{"formula": "Mo7W", "sg": "Im-3m", "xc": "PBEsol", "a [Å]": 6.262}
{"formula": "WSe2", "sg": "P63/mmc", "case": "V substituting for W, under -4.5% of biaxial strain in the (0001) plane, 1 in 8", "xc": "PBE+D3(BJ)", "a [Å]": 3.133, "c [Å]": 12.93, "mean distance between the dopant and its 6 nearest neighbours [Å]": 2.457, "change in cell volume per atom [%]": -0.707}
{"formula": "SiGe2N4", "sg": "P21/m", "case": "Sb at the Si position (Sb_Si), substituted fraction x = 1/4", "xc": "PBE", "a [Å]": 8.010, "b [Å]": 3.123, "c [Å]": 8.105, "mean distance between the dopant and its 4 nearest neighbours [Å]": 2.059, "change in cell volume per atom [%]": 4.182}
{"formula": "C", "sg": "R-3m", "measured": "C (fcc): density 3.515 g/cm³", "xc": "rev-vdW-DF2", "a [Å]": 2.465, "c [Å]": 20.48, "ρ [g/cc]": 2.220, "⟨d_NN⟩ [Å]": 1.423, "mean interlayer d-spacing [Å]": 3.414}
{"formula": "Pb3SeTe2", "sg": "P-3m1", "xc": "PBE", "a [Å]": 4.560, "c [Å]": 11.18, "ρ [g/cc]": 7.881, "⟨d_NN⟩ [Å]": 3.204, "minimum distance between any two atoms [Å]": 3.138}
{"formula": "Cs2O", "sg": "Pnnm", "xc": "PBEsol", "a [Å]": 6.378, "b [Å]": 7.064, "c [Å]": 4.202}
{"formula": "rock-salt TaC", "sg": "Fm-3m", "case": "V substituting for Ta, 1 in 16", "xc": "PBE", "a [Å]": 4.464, "mean distance between the dopant and its 6 nearest neighbours [Å]": 2.204, "change in cell volume per atom [%]": -0.974}
{"formula": "In5AlN4As2", "sg": "Cm", "case": "Sn at the In position (Sn_In) (next to 4 N), substituted fraction x = 1/15", "xc": "PBEsol", "a [Å]": 6.424, "b [Å]": 11.26, "c [Å]": 6.434, "mean distance between the dopant and its 4 nearest neighbours [Å]": 2.253, "change in cell volume per atom [%]": 0.333}
{"formula": "SnBi4Te7", "sg": "P-3m1", "measured": "a = 4.4, c = 23.981 Å (powder, X-ray diffraction)", "xc": "rev-vdW-DF2", "a [Å]": 4.438, "c [Å]": 24.13}
{"formula": "4H-SnSe2", "case": "-3% biaxial strain in the (0001) plane", "xc": "PBE+D3(BJ)", "a [Å]": 3.724, "c [Å]": 12.34}
{"formula": "Ni", "sg": "Fm-3m", "case": "Fe substituting for Ni, 1 in 27", "xc": "PBEsol", "a [Å]": 3.466, "mean distance between the dopant and its 12 nearest neighbours [Å]": 2.445, "change in cell volume per atom [%]": 0.267}
{"formula": "SnSi4Ge5", "sg": "Cm", "case": "As at the Ge position (As_Ge) (site 5 of 5), substituted fraction x = 1/15", "xc": "PBEsol", "a [Å]": 13.21, "b [Å]": 4.023, "c [Å]": 9.773, "mean distance between the dopant and its 4 nearest neighbours [Å]": 2.502, "change in cell volume per atom [%]": -0.086}
{"formula": "Ti2Mo2CN", "sg": "Imm2", "xc": "PBEsol", "a [Å]": 4.179, "b [Å]": 4.201, "c [Å]": 8.367, "ρ [g/cc]": 7.091, "⟨d_NN⟩ [Å]": 2.030, "minimum distance between any two atoms [Å]": 1.989}
{"formula": "Cs2IBr", "sg": "I4/mmm", "case": "-0.8% biaxial strain in the (001) plane", "xc": "PBEsol", "a [Å]": 6.165, "c [Å]": 8.830}
{"formula": "Al2Cu", "sg": "P-3m1", "xc": "r²SCAN", "a [Å]": 2.825, "c [Å]": 6.192}
{"formula": "Ti5Nb2C3N4", "sg": "R3m", "case": "O substituting for N (site 4 of 4), 25% O", "xc": "PBE", "a [Å]": 3.069, "c [Å]": 53.00, "mean distance between the dopant and its 6 nearest neighbours [Å]": 2.252, "change in cell volume per atom [%]": 0.942}
{"formula": "Pd2Zn", "sg": "Pnma", "measured": "a = 5.35, b = 4.14, c = 7.65 Å (on the paper's own axes)", "xc": "PBE", "a [Å]": 5.404, "b [Å]": 4.194, "c [Å]": 7.846, "ρ [g/cc]": 10.39, "⟨d_NN⟩ [Å]": 2.604, "minimum distance between any two atoms [Å]": 2.598}
{"formula": "Ir2PtNiSi4", "sg": "Pm", "case": "Ga at the Si position (Ga_Si) (site 4 of 4), doped with 12.5% gallium", "xc": "PBE", "a [Å]": 5.460, "b [Å]": 3.460, "c [Å]": 6.102, "mean distance between the dopant and its 8 nearest neighbours [Å]": 2.633, "change in cell volume per atom [%]": 1.264}
{"formula": "pyrite-type SnO2", "measured": "SnO2 (tetragonal, P42/mnm): density 6950 kg/m³ (293 K)", "xc": "PBE", "a [Å]": 5.170, "ρ [g/cc]": 7.243, "⟨d_NN⟩ [Å]": 2.111, "average bond length from Sn to its 6 closest atoms [Å]": 2.111}
{"formula": "SnBiSbSe4", "case": "2D sheet", "xc": "r²SCAN", "a [Å]": 4.134, "vertical distance between the top and bottom atoms [Å]": 10.44}
{"formula": "delta-AuSn", "sg": "P63/mmc", "case": "Al substituting for Sn, 6.25% Al", "xc": "PBEsol", "a [Å]": 4.307, "c [Å]": 5.527, "mean distance between the dopant and its 6 nearest neighbours [Å]": 2.700, "change in cell volume per atom [%]": -1.539}
{"formula": "Al4Se3S", "sg": "P3m1", "case": "Sn at the Al position (Sn_Al) (site 2 of 4), substituted fraction x = 1/16", "xc": "PBE+D3(BJ)", "a [Å]": 3.698, "c [Å]": 16.15, "mean distance between the dopant and its 4 nearest neighbours [Å]": 2.590, "change in cell volume per atom [%]": 0.138}
{"formula": "TiSnS3Se", "sg": "P3m1", "xc": "PBE+D3(BJ)", "a [Å]": 3.555, "c [Å]": 11.63}
{"formula": "Cu3HgC", "sg": "R-3m", "case": "Au at the Hg position (Au_Hg), substituted fraction x = 1/7", "xc": "PBE", "a [Å]": 5.667, "c [Å]": 6.890, "mean distance between the dopant and its 12 nearest neighbours [Å]": 2.791, "change in cell volume per atom [%]": -0.827}
{"formula": "corundum (Al2O3)", "case": "Sn at the Al position (Sn_Al), substituted fraction x = 1/16", "xc": "PBE", "a [Å]": 4.882, "c [Å]": 13.22, "mean distance between the dopant and its 6 nearest neighbours [Å]": 2.186, "change in cell volume per atom [%]": 3.913}
{"formula": "MnPTe3", "case": "Si at the P position (Si_P) in a sheet, substituted fraction x = 1/6", "xc": "PBE", "a [Å]": 6.824, "vertical distance between the top and bottom atoms [Å]": 3.620, "mean distance between the dopant and its 4 nearest neighbours [Å]": 2.451, "relative change in area per atom [%]": 0.179}
{"formula": "NaLiNb2O6", "sg": "R3", "case": "F at the O position (F_O) (site 1 of 2), substituted fraction x = 1/24", "xc": "PBEsol", "a [Å]": 5.299, "c [Å]": 14.85, "average distance from the impurity site to its closest neighbour [Å]": 2.168, "change in cell volume per atom [%]": 0.846}
{"formula": "hexagonal Na3P", "sg": "P63/mmc", "case": "Sn substituting for P, 1 in 6", "xc": "PBE", "a [Å]": 5.041, "c [Å]": 9.052, "mean distance between the dopant and its 11 nearest neighbours [Å]": 3.218, "change in cell volume per atom [%]": 5.755}
{"formula": "V2MoO8", "case": "Sn at the vanadium position (Sn_V) (site 2 of 2) in a sheet, substituted fraction x = 1/6", "xc": "PBE", "a [Å]": 3.693, "b [Å]": 18.61, "vertical distance between the top and bottom atoms [Å]": 5.119, "mean distance between the dopant and its 5 nearest neighbours [Å]": 2.027, "relative change in area per atom [%]": 1.336}
{"formula": "LiCuO", "sg": "I4/mmm", "case": "Zn at the Li position (Zn_Li), substituted fraction x = 1/12", "xc": "PBE", "a [Å]": 8.514, "c [Å]": 3.922, "mean distance between the dopant and its 4 nearest neighbours [Å]": 2.350, "change in cell volume per atom [%]": 1.343}
{"formula": "Cu2Al3", "sg": "P-3m1", "measured": "a = 4.106, c = 5.094 Å (powder)", "xc": "PBE", "a [Å]": 4.144, "c [Å]": 5.045}
{"formula": "V4GaS8", "sg": "F-43m", "measured": "a = 9.665 Å (295 K, synchrotron powder X-ray diffraction)", "xc": "PBEsol", "a [Å]": 9.583, "ρ [g/cc]": 3.999, "⟨d_NN⟩ [Å]": 2.289, "minimum distance between any two atoms [Å]": 2.286}